DFT results

Crystal & Space group & experiment & Theory & Result \\
\hline
AlMoB MAB phase & Cmcm & - & PBEsol & density of states within about 0.2 eV of the Fermi level 0.239 states/eV per atom \\
NiCo5Si3 & Amm2 & - & PBEsol & net moment 0.41 μB/atom \\
Ta3HfC2As2 & P3m1 & - & MACE-MPA-0 (machine-learned potential) & bulk modulus 227 GPa \\
fluorite-type tin(IV) oxide & - & SnO2 (P42/mnm): volume 11.92 Å³/atom (diffraction) & PBE & volume 11.4 Å³/atom \\